Calculated properties

1. orthorhombic NbW₃Mo₂ [Amm2], +0.75% uniaxial strain parallel to [010]: rSCAN density of states within about 0.2 eV of the Fermi energy 0.420 states/eV per atom
2. WSSe [P-6m2], at 1 GPa: GFN1-xTB (tight binding) cell volume per atom 17.5 A^3/atom
3. C54 TiGe2 [Fddd], -0.75% biaxial strain in the (001) plane: DFT (r2SCAN) calculated energy gap 0.00 eV [experimental value: unstrained TiGe2 (Fddd): band gap = 0 eV (metallic, no gap)]
4. monoclinic As₂Se₃ [C2/m], +1% uniaxial strain parallel to [001]: HSE06@PBE (remark: doubtful: the k-points may have missed a band edge, or a crossing of bands) calculated energy gap 0.95 eV [experimental value: unstrained As2Se3 (amorphous): optical gap = 1.7 eV (optical absorption edge)]
5. rhombohedral CaB₃C₃ [R3m]: DFT (r2SCAN) calculated energy gap 0.00 eV
6. Co3GeSi2 [Cmmm], +1% biaxial strain in the (010) plane: PET-OMat-S (machine-learned potential) strain energy Es 1.355 meV atom⁻¹, average of the two in-plane principal stresses (tension taken as positive) 1.848 GPa
7. monoclinic VSnS₄ [P2/m]: PBE+D3(BJ) net magnetization 0.12 μB/atom
8. tetragonal AgCuAl₂S₄ [I4̄]: DFT (PBEsol) calculated energy gap 1.63 eV
9. lonsdaleite Si: hybrid DFT (HSE06) calculated energy gap 1.28 eV [experimental value: band gap = 1.2 eV (4-layer polytype, optical transmission)]
10. tetragonal Ca₂GdPt₃As₃ [I4₁md]: PBE+U formation energy per atom -1.07 eV/atom
11. InSbTe3 [Cc]: PET-OMAD-S (machine-learned potential) cell volume per atom 34.3 A^3/atom
12. orthorhombic ordered Mg₀.₇₅Zn₀.₂₅O [Cmmm], -0.8% uniaxial strain parallel to [010]: DFT (PBE) frequency of the lowest Γ-point optical mode (negative values denote imaginary frequencies) 147.7 1/cm
13. hexagonal ScAl₃C₃ [P6₃/mmc]: DFT (PBEsol) (remark: without LO-TO splitting) maximum zone-center phonon frequency (no LO-TO splitting) 789 1/cm
14. monoclinic B₆N₅As [Cm], pressure: 4 GPa: GFN1-xTB (tight binding) cell volume per atom 7.1 A^3/atom
15. tetragonal BaSrOS [P4/mmm]: DFT (LDA) directional harmonic mean hole mass ⟨1/mh*⟩⁻¹ 1.020 mₑ
16. trigonal W₂Mo₂Se₃Te₅ [P3m1], +2% strain along [0001], no Poisson relaxation: optB88-vdW CBM effective mass 0.47 mₑ
17. CsCl-type CoSi [Pm3̄m]: DFT (PBE) cell volume per atom 10.8 A^3/atom
18. orthorhombic HfGe₃O₈ [Cmmm], -3.6% biaxial strain in (001), no Poisson relaxation: DFT (r2SCAN) mean nearest-neighbour distance 1.858 Å, min. Ge–1NN distance 1.816 Å, maximum distance from Ge to its first-shell neighbors 1.905 Å
19. Ge-III, +2.4% uniaxial strain parallel to [110]: GFN1-xTB (tight binding) strain energy Es 3.609 meV atom⁻¹, uniaxial stress (tension positive) 2.167 GPa
20. Ba3ZrTi2O9 [P4/mmm]: optB88-vdW directional harmonic mean hole mass ⟨1/mh*⟩⁻¹ 1.256 mₑ
21. monoclinic Rb₂AgPO₄ [P2₁/m], pressure: 9 GPa: DFT (PBEsol) a-axis length 5.485 Å, lattice constant b 5.433 Å, unit-cell edge length c 7.655 Å, mass density 5.444 g cm⁻³, mean nearest-neighbour distance 1.906 Å, min. P–1NN distance 1.536 Å
22. tetragonal HfSi₅N₈ [I4̄]: GFN1-xTB (tight binding) second-order elastic constant C33 246.5 GPa, second-order elastic constant C44 80.92 GPa, ν (Hill average) 0.343, polycrystalline longitudinal elastic wave velocity vl 7.739 km/s, transverse sound velocity vt of the polycrystalline aggregate 3.781 km/s, Debye temperature derived from elastic moduli 568.0 K
23. trigonal Fe₅Ni [P3̄m1]: revTPSS density of states within about 0.2 eV of the Fermi energy 0.955 states/eV per atom, spin polarization near EF -66.64 %, largest single-site spin moment (m_max) 2.619 μ_B
24. SnWO5 [I4mm]: DFT (PBE) (remark: doubtful: it includes the strain energy of another functional's geometry) formation energy per atom -1.63 eV/atom